Calculations on UB6O12 (R-3, no. 148) with r2SCAN+rVV10 yield an atomic volume of 11 Å3/atom. With r2SCAN+U, we obtain for NiBi2O6 (P312, no. 149) a rigidity modulus of 58 GPa and an elastic modulus of 152 GPa. Calculations on Mo19FeSi40 (C222) with r2SCAN yield an atomic volume of 13 Å3/atom. Calculations on La6Sc4Ga3Al2O24B (C2, no. 5) with HSE06 yield an enthalpy of formation of -3.2 eV/atom. Calculations on Pt8Ge (P-31m, no. 162) with r2SCAN yield an enthalpy of formation of -0.1 eV/atom. With HSE06, we obtain for ZnLi2Se2 (Pmm2, no. 25) a computed energy band gap of 2.7 eV. With r2SCAN, we obtain for the (001) surface of Dy10TiSi9O34 (Cm) a surface energy σ of 1.4 J m-2. With HSE06, we obtain for MnTiN2 (Pna21) an atomic volume of 12 Å3/atom. Calculations on Hf2ThS6 (P-31m, no. 162) with r2SCAN+rVV10 yield a D_calc of 5.80 g/cm³, an energy relative to competing phases of 108 meV per atom and a cohesive energy of 6.11 eV/atom. Calculations on ReRbO4 (Pnma, no. 62) with r2SCAN+rVV10 yield an enthalpy of formation of -2.0 eV/atom. In experiments on ReRbO4 (I41/a), the formation enthalpy is -1108 kJ/mol. With PBEsol, we obtain for Zr14O3N13 (Pm, no. 6) a net magnetization of 0.0 μB/atom. Calculations on AlMnLaSrO6 (P63/mmc, no. 194) with r2SCAN+rVV10 yield a maximum on-site magnetic moment of 2.36 Bohr magnetons, a magnetization of 0.00 T and an energy of the lowest non-ferromagnetic order relative to the ferromagnetic state of -17 meV per magnetic atom. With r2SCAN+U+rVV10, we obtain for Na2Fe3O6 (C2/m) a rigidity modulus of 57 GPa and an elastic modulus of 144 GPa. With HSE06, we obtain for YKTe2 (R-3m, no. 166) a computed energy band gap of 2.0 eV. Calculations on RhAgO3 (R-3, no. 148) with r2SCAN yield a computed energy band gap of 0.0 eV. With an optimally tuned hybrid, we obtain for 15R-SiC (R3m) a computed energy band gap of 3.6 eV. When SiC (R3m) is measured, the band gap is 2.99 eV (15R, 4.2 K).